Computed values

tetragonal Fe2RhCo in #123 by PBE => DOS near EF (about ±0.2 eV) 0.805 states/eV per atom, mean Fermi speed 2.964 10⁵ m/s, spin polarization near the Fermi level -65.68 %, maximum spin magnetic moment on a single atom 2.936 Bohr magnetons
tetragonal CaCo2P2(100) surface in #139, 7.6 Å thick by LDA => magnetization M 0.00 μB per atom
Ba2BiTaO6 in C2/m by SevenNet-0 (machine-learned potential) => volume per atom 16.2 A^3/atom
wurtzite ZnO(10-10) surface, 8.4 Å thick by LDA => IP 6.17 eV [measured: ionisation energy = 7.82 eV ((10-10) face)]
trigonal PtPBr in #156 by rev-vdW-DF2 => DOS near EF (about ±0.4 eV) 0.166 states/eV per atom
bcc Li(110) surface, 12.1 Å thick by PBE+D3(BJ) => specific surface energy 0.70 J m⁻²
trigonal ordered MoS0.5Te1.5 in #156, neutral S monovacancy, 24-atom simulation cell by r2SCAN+rVV10 (remark: doubtful) => total spin magnetic moment of the cell 0.125 Bohr magnetons, maximum spin magnetic moment on a single atom 0.067 Bohr magnetons
hexagonal ScAl2N3 in #186, neutral Sc self-interstitial, supercell size: 48 atoms, reference: pure elements by MACE-MPA-0 (machine-learned potential) => formation enthalpy 3.69 eV
tetragonal CuAuSn in #139 by WC => calculated band gap 0.00 eV
hexagonal Ti3Pb(0001) surface in #194, 4.7 Å thick by SevenNet-0 (machine-learned potential) => specific surface energy 1.10 J m⁻²
BN, S-on-N substitution in a sheet, 1 of 16 replaced by PBE0+D4 => calculated widest DOS gap near the Fermi level EF 3.518 eV, calculated energy gap between occupied and unoccupied states 1.958 eV, total spin magnetic moment of the cell 1 Bohr magnetons, maximum spin magnetic moment on a single atom 0.047 Bohr magnetons
tetragonal LaHg in #123, Zn-on-Hg substitution, doped at 1 in 16, biaxially strained by +3% in the (001) plane by PBEsol => substitutional energy 0.63 eV
monoclinic ordered Hf0.5Zr0.5S2 in #12, two-dimensional (2D) nanosheet, 3-layer slab by PBE+D3(BJ) => mean distance to the closest neighbouring atom 2.541 Å, vertical distance between the top and bottom atoms 14.42 Å, mean spacing of neighbouring layers 5.750 Å
L10 PdAu in P4/mmm, (110) surface, 12.0 Å film by r2SCAN => electron work function 5.32 eV
orthorhombic TiSiO4 in #65 by r2SCAN => calculated widest DOS gap near the Fermi level EF 1.555 eV, calculated energy gap between occupied and unoccupied states 1.555 eV
monoclinic Bi3SbS2TeSe3 in #8 by HSE06+D3(BJ) (remark: doubtful: it includes the strain energy of another functional's geometry) => E_mix (ref. Bi3SbS2Te4 and Bi3SbS2Se4, both Cm) -10.56 meV per atom
CsGaS2-mC16(001) surface, 13.8 Å thick by HSE06@PBE => IP 6.00 eV
trigonal BaCa2F6(10-10) surface in #164, 14.0 Å thick by PBEsol => IP 6.76 eV
ordered Ta0.5Nb0.5Tc, (110) slab, with a thickness of about 9 Å by r2SCAN => electron work function 4.62 eV
Hf2ZrTiN4 in I4/mmm, C substituting for N (next to 2 Hf, 2 Ti and 2 Zr), 1 in 16 by PBEsol => lattice parameter along the a axis 4.458 Å, c-axis length 8.912 Å, doped-site bond distance d_avg, averaged over the 6 nearest neighbours 2.202 Å, ΔV_atom/V_atom 0.482 %
trigonal CuZnS2(11-20) surface in #156, 3.8 Å thick by r2SCAN => DOS near EF (about ±0.2 eV) 0.355 states/eV per atom
ε-In2S3 by PBE => lattice parameter along the a axis 6.660 Å, c-axis length 17.89 Å [measured: a = 6.561, c = 17.57 Å (diffraction)]
rhombohedral GaInAsBi(11-20) surface in #160, 6.7 Å thick by PBEsol => electron affinity 4.19 eV
TiVO4 in Pmn21, (100) surface, 7.4 Å film by PBEsol => mean distance to the closest neighbouring atom 1.760 Å, slab thickness between the outermost nuclei 5.957 Å, shortest interatomic distance 1.699 Å
monoclinic SnPbSi4C3Ge3 in #8 by PBEsol => ρ_calc 5.695 g/cc, mean distance to the closest neighbouring atom 2.081 Å, lattice parameter along the a axis 15.95 Å, unit-cell edge length b 3.413 Å, c-axis length 7.769 Å, lattice angle β of the conventional cell 107.4 deg
B2 CoFe in Pm-3m, (110) surface, 4.0 Å film by PBEsol => electron work function 4.88 eV
rhombohedral Si4C in #160 by Tersoff (force field) => volume per atom 15.7 A^3/atom
Cs2LiInBr6 in Fm-3m, neutral In interstitial, 30-atom cell by PBE (remark: doubtful: the moment doesn't fit the electron count, so bands are partly filled on this k-mesh) => total spin magnetic moment of the cell 0.852 Bohr magnetons, maximum spin magnetic moment on a single atom 0.196 Bohr magnetons
rhombohedral ordered Ga0.5Al0.5P(11-20) surface in #160, 5.8 Å thick by LAK (remark: doubtful: it includes the strain energy of another functional's geometry) => specific surface energy 1.06 J m⁻²
monoclinic WP2 by PBEsol => lattice parameter along the a axis 8.456 Å, unit-cell edge length b 3.147 Å, c-axis length 7.450 Å, ρ_calc 9.438 g/cc, mean distance to the closest neighbouring atom 2.377 Å, lattice angle β of the conventional cell 119.2 deg [measured: a = 8.49, b = 3.162, c = 7.456 Å (alpha, monoclinic OsGe2-type, single crystal, single-crystal X-ray diffraction, on the paper's own axes), density = 9.3 g/cm³ (α)]
monoclinic InSbSe3 in #12, two-dimensional (2D) nanosheet, layer number N = 1 by HSE06 => calculated band gap 0.00 eV [measured: bulk InSbSe3 (α, orthorhombic): band gap = 1.1 eV]
cubic Co(001) surface in #225, 12.1 Å thick by revPBE => magnetization M 1.68 μB per atom